DFT results

| crystal | symmetry | system | theory | remark | result | observed |
|---|---|---|---|---|---|---|
| Zr2Sr2N5 | P4/mmm | - | GGA-PBEsol | - | mean atomic volume 16.0 Å^3/atom | - |
| WNb2Hf2C5 | R3m | +1.6% equibiaxial strain in (0001) | GGA-PBEsol | - | mean atomic volume 11.5 Å^3/atom | - |
| GaIrCa2O6 | C2/m | - | r²SCAN | - | largest on-site spin moment 1.114 μ_B | - |
| TaLi3O4 | I-43m | - | r²SCAN | doubtful: the cell isn't fully relaxed | mean atomic volume 9.3 Å^3/atom | TaLi3O4 (C2/c): volume = 9.43 Å³/atom (293 K, diffraction) |
| Au3Cr | Pm-3m | +1% equibiaxial strain in (001) | GGA-PBEsol | - | average DOS within approximately ±0.2 eV of the Fermi level 0.475 states/eV per atom; average Fermi velocity 4.926 10⁵ m/s; spin polarization near EF 3.35 %; largest on-site spin moment 3.686 μ_B; μ_orb of the most magnetic element -0.034 μ_B; E_strain 1.026 meV/atom | - |
| Pt3Pd3Cr2 | Fmmm | - | HSE | not the ground state | average DOS within approximately ±0.4 eV of the Fermi level 0.634 states/eV per atom; spin polarization near EF -21.99 %; largest on-site spin moment 3.636 μ_B | - |
| Cr5Fe3 | Cmmm | - | GGA-PBEsol | doubtful | theoretical density 8.124 g/cm3; average nearest-neighbour interatomic distance 2.403 Å; average distance from the Cr site to its 12 nearest neighbors 2.543 Å | - |
| PuAl3 | Pm-3m | - | r2SCAN-L | not the ground state | mean atomic volume 19.4 Å^3/atom | - |